Crystal, Symmetry, System, Theory, Remark, Highest-frequency Γ mode without LO–TO splitting [1/cm], experiment
hexagonal As₂BaMg, P6̄m2, -, vdW-DF3-opt1, without LO-TO splitting, 237, -
trigonal ordered Sn₀.₁₂₅Ge₀.₁₂₅Si₀.₇₅, P3m1, -, DFT-r2SCAN, without LO-TO splitting, 488, -
tetragonal InN₃Sc₂, I4̄m2, cell parameters taken from InGa₂N₃, PET-OMat-S (machine-learned potential), without LO-TO splitting, 727, -
orthorhombic GaHfMgZn, Pmmm, -, DFT-r2SCAN, without LO-TO splitting, 299, -
tetragonal As₂Ni₂Sr, I4/mmm, +3% (100) biaxial strain, MACE-MPA-0 (machine-learned potential), without LO-TO splitting, 187, -
trigonal LiSe₂Y, P3̄m1, -, DFT-PBEsol, without LO-TO splitting, 343, -
tetragonal Ag₂Rh₃Zn, P4/mmm, cell parameters taken from Ag₂Cu₃Zn, DFT-PBEsol, without LO-TO splitting, 287, -
rhombohedral NNaO₃, R32, -, vdW-DF-cx, without LO-TO splitting, 1324, "NNaO3 (R-3c): highest zone-centre phonon = 1384 cm⁻¹ (powder, film, micro-Raman)"
rhombohedral ordered Mg₀.₄Cd₀.₂Zn₀.₄O, R3m, -, DFT-PBEsol, without LO-TO splitting, 622, -
orthorhombic BaCu₂InS₄, I222, -, PET-OMat-S (machine-learned potential), without LO-TO splitting, 319, -
cubic AlCuIrNb, F4̄3m, -, DFT-r2SCAN, without LO-TO splitting, 284, -
tetragonal Au₂InPd, P4/mmm, -, DFT-PBEsol, without LO-TO splitting, 165, -
CoAl5, Pmmm, -, DFT-PBEsol, without LO-TO splitting, 421, -
CaAuAs, P63mc, -, DFT-PBEsol, without LO-TO splitting, 224, -
Cd3ZnSe3Te, Pm, "-2.4% biaxial strain in the (010) plane, other dimensions held", PET-MAD-S 1.6 (machine-learned potential), without LO-TO splitting, 226, -
Cu5SbTe2, I4/mmm, -, r2SCAN+rVV10, without LO-TO splitting, 200, -
rhombohedral Cl₂CuK, R3̄m, +1% (0001) biaxial strain, DFT-PBEsol, without LO-TO splitting, 423, -
monoclinic S₂Se₄TiZr₂, C2/m, "(010) biaxial strain, ε∥ = +2.25%, ε⊥ = 0", rVV10, without LO-TO splitting, 293, -
trigonal CsH₆KRbRh, P3m1, -, PET-OMAD-S (machine-learned potential), without LO-TO splitting, 1817, -
triclinic ordered Mg₀.₅Zn₀.₅Se₀.₅S₀.₅, P1, +1.2% (001) biaxial strain, DFT-PBEsol, without LO-TO splitting, 345, -
tetragonal GaO₄V, I4̄, -, DFT-r2SCAN, without LO-TO splitting, 988, -
Zr3N2, R-3m, at 4.5 GPa, DFT-r2SCAN, without LO-TO splitting, 501, -
tetragonal Ag₂Cu, P4/nmm, -, HSEsol, without LO-TO splitting, 211, -
trigonal OSc₂, P3̄m1, -, SevenNet-l3i5 (machine-learned potential), without LO-TO splitting, 480, -
tetragonal Au₄BCu₂Sc₂, I4/mmm, -, DFT-PBEsol, without LO-TO splitting, 507, -
beta-cristobalite SiO2, I-42d, +1.5% shear strain between [110] and [001], DFT-HSE06, without LO-TO splitting, 1163, unstrained SiO2 (P42/mnm): highest zone-centre phonon = 966.2 cm⁻¹ (Raman)
C54 Si₂Ti, -, -1.2% (001) biaxial strain, DFT-PBEsol, without LO-TO splitting, 444, -
rhombohedral Al₃Bi₄Ga₂P, R3m, cell parameters taken from Ga₂Al₃PSb₄, DFT-PBEsol, without LO-TO splitting, 431, -
tetragonal AsBaGeRh₂, I4mm, -1.5% (001) biaxial strain, DFT-HSE06, without LO-TO splitting, 282, -
orthorhombic Mg₃O₈V₂, Cmce, "(001) biaxial strain, ε∥ = +1%, ε⊥ = 0", DFT-PBEsol, without LO-TO splitting, 901, -
tetragonal MgO₃Zn₂, I4̄m2, at 10 GPa, DFT-PBEsol, without LO-TO splitting, 622, -
monoclinic CdSeTe₂Zn₂, P2, -1.2% axial strain in the [010] direction, DFT-HSE06, without LO-TO splitting, 198, -